Computed values

Formula & Symmetry & System & Method & Remark & Result & lab value \\
\hline
RbPdCrF$_6$ & F-43m, cubic & - & HSE & - & volume per atom 15.4 Å³/atom & - \\
Ge$_4$TeSe$_3$ & P3m1, trigonal & - & r2SCAN with spin-orbit coupling & - & valence-band-edge spin splitting calculated with r²SCAN 20 meV; r2SCAN spin splitting at the conduction band minimum 0.000 meV; r2SCAN Rashba coefficient α$_R$ at the CBM 0.08 eV Å; r²SCAN single-axis weight of the spin polarisation at the bottom of the conduction band 50 %; r2SCAN overall share of conduction-band-edge spins along a single axis 50 % & - \\
CsCa3I6 & P-1 & - & r2SCAN+rVV10 & - & ΔH$_f$ -1.68 eV/atom & - \\
PbPtF$_6$ & R-3m, rhombohedral & - & r2SCAN+rVV10 & - & volume per atom 13.3 Å³/atom & - \\
CsK2Ag3Sb2 & R-3m & - & r2SCAN+rVV10 & - & volume per atom 31.7 Å³/atom & - \\
AlV$_2$O$_4$ & I4$_1$/amd, tetragonal & - & a study of an altermagnet's splitting in HSE06 (with r2SCAN+U's k-mesh correction) & - & HSE06 mean altermagnetic band splitting 0.225 eV & - \\
La$_3$Pt$_2$Sn$_3$ & Cmcm, orthorhombic & - & r²SCAN & - & largest local moment 0.13 μB; magnetization 0.04 T; magnitude of the spin polarisation P at the Fermi energy 3 % & - \\
MgTa$_2$S$_4$ & Pmma, orthorhombic & - & r²SCAN & - & modulus of rigidity 65 GPa; tensile modulus 161 GPa & - \\
LaI$_3$ & Cmcm, orthorhombic & - & GGA-PBEsol & - & volume per atom 38.4 Å³/atom & - \\
Rb$_2$CrCl$_4$ & Cmce, orthorhombic & - & r2SCAN+U & the magnetic order is undecided & largest local moment 3.47 μB; magnetization 0.22 T; magnetic energy difference ΔE = E$_{other}$ − E$_{FM}$ (lowest-energy other order) 0.0 meV per magnetic atom & Rb2CrCl4 (K2NiF4 type, I4/mmm): ordered moment = 3.8 μB (for Cr, 4.3 K, neutron scattering); Rb2CrCl4 (phase not stated): saturation magnetisation = 0.227 T \\
NaBF4 & C2221 & - & GGA-PBE & - & volume per atom 21.7 Å³/atom & NaBF4 (Cmcm): volume = 12.11 Å³/atom (diffraction) \\
Ni2FeGe & Fm-3m & - & r²SCAN & - & compression modulus 192 GPa & - \\
Sn2P2Se6 & R-3 & - & optB86b-vdW & - & exfoliation energy per unit area 18.5 meV/Å² & - \\
SrI$_2$ & P2$_1$/c, monoclinic & - & vdW-DF3-opt2 & - & ΔH$_f$ -1.74 eV/atom & SrI2 (orthorhombic, Pbca): formation enthalpy = -568 kJ/mol, or -1.96 eV/atom \\
SrBrCl & Pnma & - & GGA-PBE & - & crystallographic density D$_x$ 3.97 g cm⁻³; E$_{compound}$ − E$_{competing}$ phases 7 meV per atom; E$_{coh}$ 3.81 eV/atom & - \\
CaMgGe & Pnma, orthorhombic & - & r²SCAN & - & ΔH$_f$ -0.66 eV/atom & - \\
Mn$_2$PdTe$_3$ & P-6m2, hexagonal & - & r2SCAN+rVV10 & - & largest local moment 4.36 μB; magnetization 0.00 T; magnitude of the spin polarisation P at the Fermi energy 0.0 %; magnetic energy difference ΔE = E$_{other}$ − E$_{FM}$ (lowest-energy other order) -114 meV per magnetic atom & - \\
MnTa2NbS8 & Pmm2 & - & r2SCAN+rVV10 & - & volume per atom 19.1 Å³/atom & - \\
GdMn$_3$B$_2$ & P6/mmm, hexagonal & - & r²SCAN & - & modulus of rigidity 104 GPa; tensile modulus 235 GPa & - \\
Na$_3$AlP$_2$ & Ibam, orthorhombic & - & HSE & - & calculated E$_g$ (direct) 2.32 eV; crystallographic density D$_x$ 1.95 g cm⁻³; E$_{compound}$ − E$_{competing}$ phases -67 meV per atom & density = 1.94 g/cm³ (orthorhombic, calculated from X-ray cell) \\
Ba$_{14}$Er$_5$NbO$_{24}$ & R-3, rhombohedral & - & HSE & - & crystallographic density D$_x$ 6.78 g cm⁻³; E$_{compound}$ − E$_{competing}$ phases 33 meV per atom & - \\
Na$_2$HfF$_6$ & P-62m, hexagonal & - & HSE & - & calculated E$_g$ (direct) 9.89 eV & - \\
Ba$_2$SiP$_4$ & I-42d, tetragonal & - & DD-r2SCANH with spin-orbit coupling & - & calculated electronic band gap 1.67 eV & - \\
LiLaEuCd & F-43m, cubic & - & r²SCAN & - & compression modulus 30 GPa & - \\
LiCaRhCl$_6$ & P-31c, trigonal & compare: mixture & GGA-PBE & - & V$_{atom}$ (PBE) 23.03 Å³/atom; energy of formation calculated with the PBE functional -1.483 eV/atom & - \\
CsFe2F6 & Imma & - & r2SCAN+U & - & crystallographic density D$_x$ 4.11 g cm⁻³; E$_{compound}$ − E$_{competing}$ phases -18 meV per atom & - \\
Ba$_3$HfSnS$_7$ & P6$_3$, hexagonal & - & r2SCANh & - & volume per atom 29.7 Å³/atom & - \\
AgVF7 & C2 & - & r2SCAN+U & - & ΔH$_f$ -2.30 eV/atom & - \\
Li$_3$CuMo$_2$O$_8$ & R-3m, rhombohedral & - & r²SCAN & - & magnetic moment 0.00 μ_B/atom & - \\
NbI2Cl2 & Immm & - & HSE & - & calculated electronic band gap 1.86 eV & - \\
Zn$_5$Te$_4$S & I-4m2, tetragonal & - & GGA-PBEsol & - & magnetic moment 0.00 μ_B/atom & - \\
AgHg$_4$O$_4$I & Cc, monoclinic & - & r2SCAN+rVV10 & - & crystallographic density D$_x$ 9.29 g cm⁻³; E$_{coh}$ 2.25 eV/atom & - \\